* lanthanum tantalum oxide (LaTa$_{3}$O$_{9}$) (#12), +1% axial strain in the [010] direction: SevenNet-0 (machine-learned potential) volume 14 Å³/atom; vs observed: unstrained LaTa3O9 (Pnma): volume = 12.11 Å³/atom (diffraction)
* ordered Mg$_{0.5}$Zn$_{0.5}$Se (#156): LDA bulk modulus 59 GPa
* hafnium tantalum boride (HfTaB$_{2}$) (#123), at the lattice parameters of HfTaC$_{2}$: MACE-MPA-0 (machine-learned potential) lowest optical phonon at the zone centre (negative if imaginary) 122.7 cm⁻¹
* YTeI, freestanding sheet, at the lattice parameters of BiTeI: PBEsol mean electron mass 0.64 m_e
* LaRu2Zn (P63/mmc): MACE-MPA-0 (machine-learned potential) (remark: without LO-TO splitting) top optical phonon 251 cm-1
* SiO2 (Ama2): GLLB-SC (remark: doubtful) hole mass (harmonic mean over directions) 5.099 m_e
* lanthanum ruthenium iron silicide (La$_{2}$Ru$_{3}$Fe$_{3}$Si$_{4}$) (#10), -1% axial strain in the [010] direction: MACE-MPA-0 (machine-learned potential) volume 16 Å³/atom
* LuSi$_{2}$TaO$_{8}$ (#82), +1.2% equibiaxial strain in (001): MACE-MPA-0+D3(BJ) (machine-learned potential) volume 10 Å³/atom